DFT results

formula; space group; case; theory; remark; volume [Å³ per atom]; measured
MoPt2; I4/mmm; -; DFT (PBEsol); -; 15.2; MoPt2 (Immm): volume = 15.06 Å³/atom (diffraction)
Ta2Nb2Co4SiGe3; I-42m; -; HSE06 hybrid DFT; -; 14.8; -
AlGaTeS₂; No. 36; -; MACE-MPA-0+D3(BJ) (machine-learned potential); -; 22.9; -
Zn₂Ge₂P₃Sb; No. 5; under uniaxial strain of -3.6% in the [010] direction; PET-MAD-S 1.6 (machine-learned potential); -; 21.5; -
ordered In₂.₅Ga₀.₅S₄; No. 82; under uniaxial strain of -1% in the [110] direction; DFT (PBEsol); -; 22.6; -
Ta2CoNi3; R-3m; -; vdW-DF-C09; -; 12.4; -
GaMn₂V; No. 123; -; r2SCAN meta-GGA; doubtful; 13.9; GaMn2V (Fm-3m): volume = 14.15 Å³/atom (diffraction)
IrRu; No. 51; -; HSE06 hybrid DFT; -; 13.6; -